DFT results

r²SCAN+rVV10 gives Li$_2$In$_2$SiSe$_6$ (space group Cc) a volume of 25.2 Å³ per atom. In experiments on Li2In2SiSe6 (Cc), the volume is 25.07 Å³/atom (296 K, diffraction).